DFT results

Calculations on MgCd2S3 (space group Cmc21) with r2SCANh yield a calculated VBM–CBM gap of 3.01 eV.

With r2SCANh, we obtain for orthorhombic ZnSnN2 (space group Pna21) a calculated VBM–CBM gap of 1.23 eV.

With HSE06 hybrid DFT, we obtain for hexagonal barium difluoride a calculated VBM–CBM gap of 8.00 eV. When BaF2 (Fm-3m) is measured, the band gap is 10.6 eV (probably a direct gap, at 298 K, by two-photon absorption).

With HSE06 hybrid DFT, we obtain for Cd5Te4S (space group R3m) a calculated VBM–CBM gap of 1.11 eV.